DFT results

We ran LDA+U+SOC on K$_2$MoOF$_5$ (I4mm) and found that its largest spin moment on one atom is 0.883 μB and its largest orbital moment on one atom, in size is 0.067 μB. When SrZn$_2$F$_6$ (P$\bar{3}$1m) (uniaxial strain ε = +2% along [1$\bar{1}$00]) is calculated with r2SCAN (remark: without LO-TO splitting), the top optical phonon is 448 cm⁻¹. We ran SCAN on AlN (P4$_2$/mnm) (uniaxial strain ε = -3% along [110]) and found that its energy relative to the unstrained cell is 9.829 meV/atom and its uniaxial stress, positive in tension is -9.556 GPa. We ran HSE06 on Ag$_3$NbS$_2$Te$_2$ (Cmm2) and found that its calculated band gap is 1.80 eV. When CuIn$_4$AlTe$_8$ (P$\bar{4}$2m) is calculated with HSEsol, the calculated band gap is 1.16 eV. We ran PET-OMat-S (machine-learned potential) on In$_3$Ga$_3$N$_5$As (P3m1) and found that its volume is 15.7 Å³ per atom. When Ni3Au2Bi (P-6m2) is calculated with BEEF-vdW, the density of states within about 0.2 eV of the Fermi level is 0.840 states/eV per atom. When Ba$_2$PdLi (R3m) is calculated with HSE06, the energy of formation is -0.37 eV per atom. When LiYCl$_4$ (C2/m) is calculated with HSE06+D3, the shortest distance from Li to its first shell of neighbours is 2.598 Å and the longest distance from Li to its first shell of neighbours is 2.681 Å. When tetragonal KN$_3$ is calculated with r2SCAN, the calculated band gap is 4.68 eV. When CoSn4 (Ccce) is calculated with LDA, the volume is 21.1 Å³ per atom. In the lab, GeO2 (P42/mnm) shows an electronic permittivity of 4.4 (along c) and a refractive index of 2.05 (tetragonal, rutile). In the lab, GeO2 (hexagonal, P3121) shows a size of the birefringence of 0.04. When tetragonal GeO$_2$ is calculated with SOGGA, the lowest optical phonon at the zone centre (negative if imaginary) is 149.2 cm⁻¹, the mean electronic relative permittivity is 4.384, the long-wavelength refractive index (mean over directions) is 2.094 and the birefringence (extraordinary less ordinary index) is 0.068. When Sr$_2$Mg$_3$O$_5$ (Immm) (uniaxial strain ε = +1.6% along [001]) is calculated with r2SCAN (remark: without LO-TO splitting), the top optical phonon is 587 cm⁻¹. We ran HSE06 on TiMo2Ga9 (Fmmm) and found that its volume is 15.0 Å³ per atom. We ran PBEsol on Cs$_2$ZnF$_5$ (P4/mmm) ((001) biaxial strain, ε = +2%) and found that its lowest optical phonon at the zone centre (negative if imaginary) is 48.91 cm⁻¹. We ran r2SCAN on CaZnHf$_2$O$_6$ (Imm2) and found that its volume is 12.2 Å³ per atom.